Computed values

Formula  Symmetry  System  Theory  Remark  Result  measured
ZrNbMo2S8  P3m1  In substituting for Mo (site 2 of 2), 1 in 6  vdW-DF-C09  doubtful: it includes the strain energy of another functional's geometry  substitution energy E_sub 4.0 eV  -
MgCu₂ZrC₂  P4/mmm  neutral V(C), relative to the pure elements, supercell of 24 atoms  PBE  -  ΔEf -0.4 eV  -
BiSbSe2Te  R-3m  sheet, 2 layers  LDA  -  ionization potential 5.4 eV  -
TiO2  -  (001) film, about 9 Å thick, with S for the outermost O  HSE06  -  calculated minimum direct energy gap 3.349 eV  -
K₂ClI  R-3m  -  LDA  -  volume 33 Å³ per atom  -
β-trisilicon tetranitride  -  neutral Hᵢ, cell size N_atoms = 28  PBEsol  -  greatest distance moved by any host atom 0.242 Å  -
Al₅GaSe₆  -  two-dimensional structure  PBE  -  mean 2D Young's modulus 67.40 N/m  -
Pb2SeTe  P-1  As substituting for Se, 1 in 8  r2SCAN  -  calculated largest energy gap near the Fermi level 0.766 eV; calculated ε(lowest unoccupied) − ε(highest occupied) 0.000 eV  undoped PbSe0.5Te0.5 (alloy, Fm-3m): band gap = 0.3 eV (300 K, optical gap)
(010) MgZnO₂ surface  Cmmm  11.8 Å thin film  rigid-ion Morse (force field)  -  specific surface energy 2.9 J/m2  -
Mo4SeS3Te4  -  sheet  PBE  doubtful  ionization potential 4.5 eV  -
diiron trioxide (Fe₂O₃)  R-3c  -  PBEsol  -  DOS within ~0.4 eV of EF 0.743 states/eV per atom; spin polarization around the Fermi energy -78.68 %; largest on-site spin moment 0.854 μB  Fe2O3 (α, corundum, R-3c): ordered moment = 5 μB (for Fe, approximate, neutron diffraction)
Au2AlSn  P-6m2  (11-20) surface, 8.2 Å film  PBEsol  -  average nearest-neighbor distance ⟨dNN⟩ 2.641 Å; vertical distance between the film's topmost and bottommost nuclei 6.791 Å; minimum distance between any two atoms 2.590 Å  -
lonsdaleite (carbon)  -  (10-10) facet, 13.1 Å thick hydrogen-passivated film  PBE0@PBE  -  electron affinity 0.5 eV  -
(110) 3C-aluminium nitride surface  -  7.8 Å thin film  MEAM (force field)  -  specific surface energy 1.8 J/m2  -
Pt3In2  P63/mmc  (0001) surface, 20.6 Å film  PW91  doubtful: it includes the strain energy of another functional's geometry  specific surface energy 0.8 J/m2  -
Hf₄C₃N  Cmmm  B(N), 1/4 substitution  PBE  -  DOS within ~0.4 eV of EF 0.148 states/eV per atom  -